Simulation summary

At the r2SCAN+rVV10 level, Sc6Cu2O [P21/c] shows a density of 4.23 g/cm³, an energy above competing phases of 21 meV/atom, a cohesive energy of 4.92 eV/atom and a states at Fermi level of 0.13 per eV per atom. At the r2SCAN+U level, rhombohedral MgHfO3 (magnesium hafnate) [No. 161] shows a bulk modulus of 172 GPa. At the DFT-r2SCAN level, ZrFe4Si2 [P42/mnm] (no spin) shows a theoretical band gap of 0.00 eV. According to r2SCAN, against HSE06's band edges, substitutional N on the O site (NO) in trigonal BiRhWO6 (bismuth rhodium tungsten oxide) [No. 143] has a defect's donor level, below the conduction-band bottom of 1.95 eV, a dopant acceptor level above the valence-band top of 0.63 eV and a defect's deepest level, from the nearer band edge of 0.63 eV. At the DFT-r2SCAN level, Aurivillius-phase barium bismuth titanate [No. 36] shows a volume of 13.1 Å³ per atom. At the r2SCANh level, monoclinic Mg11RuW12O48 (magnesium ruthenium tungsten oxide) [No. 3] shows a theoretical band gap of 0.83 eV. At the r2SCAN+rVV10 level, monoclinic CdLiNaSiSe4 [No. 7] shows a density of 3.93 g/cm³, an energy above competing phases of 34 meV/atom and a cohesive energy of 3.37 eV/atom. At the r2SCAN+U, scaled to measurement level, trigonal ZnBeF4 (zinc tetrafluoroberyllate) [No. 152] shows an energy of Mn²⁺'s emission from r2SCAN+U of 2.35 eV. According to DFT-r2SCAN, hexagonal Er5OsGe3 (erbium osmium germanide) [No. 193] has a volume of 22.9 Å³ per atom. According to DFT-HSE06, Mg4ZnO5 [C2/m] has a theoretical band gap of 5.40 eV. According to DFT-r2SCAN, triclinic Rb4Nb4SbO24B7 [No. 1] has a depth of the self-trapped hole's level of 2.37 eV and a hole self-trapping energy of 1.12 eV. According to DFT-r2SCAN, cubic YBi3O6 (yttrium bismuth oxide) [No. 206] has an energy of formation of -1.85 eV per atom. At the DFT-r2SCAN level, Nd2O3 [R-3] shows a volume of 17.3 Å³ per atom. In experiments on Nd2O3 (P321), the volume is 15.35 Å³/atom (diffraction). At the HSE06+D3 level, hexagonal AlSe (aluminum monoselenide) [No. 194] shows a volume of 23.9 Å³ per atom. At the DFT-r2SCAN level, the (100) surface plane of orthorhombic Fe7Au2Al intermetallic [No. 51] (slab: large) shows an adsorption energy of F by r2SCAN of -1.37 eV. According to DFT-r2SCAN, orthorhombic Sc3Ni7B2 (scandium nickel boride) [No. 65] has a volume of 12.0 Å³ per atom. At the DFT-r2SCAN level, orthorhombic Ti2MnFe2Si (titanium manganese iron silicide) [No. 63] shows a bulk modulus of 148 GPa. According to an optimally tuned hybrid with spin-orbit coupling, monoclinic perovskite bismuth scandate has a theoretical band gap of 3.87 eV. At the r2SCAN+rVV10 level, the (1-11) surface of CsSnSe2S [P-1] shows a surface energy of 0.29 J/m². According to DFT-HSE06, orthorhombic Rb3VO4 (rubidium orthovanadate) [No. 62] has a theoretical band gap of 5.50 eV. At the DFT-r2SCAN level, rhombohedral Ta3C2Sb2 [No. 166] shows a net moment of 0.00 μB per atom. At the DFT-r2SCAN level, trigonal Zr9O2N4 [No. 165] shows a density of 6.97 g/cm³, an energy above competing phases of 29 meV/atom, a cohesive energy of 6.90 eV/atom and a states at Fermi level of 0.37 per eV per atom. At the r2SCAN+rVV10, against HSE06's band edges level, Ge on As's site in SbAs2I9 [P1] shows a defect's acceptor level, above the valence-band top of 0.64 eV, a defect's deepest level, from the nearer band edge of 0.64 eV, a peak energy of the acceptor's emission of 1.53 eV and a defect's classical barrier to capture of 1.60 eV. According to DFT-r2SCAN, Ta19C20 [I4/m] has a net moment of 0.00 μB per atom.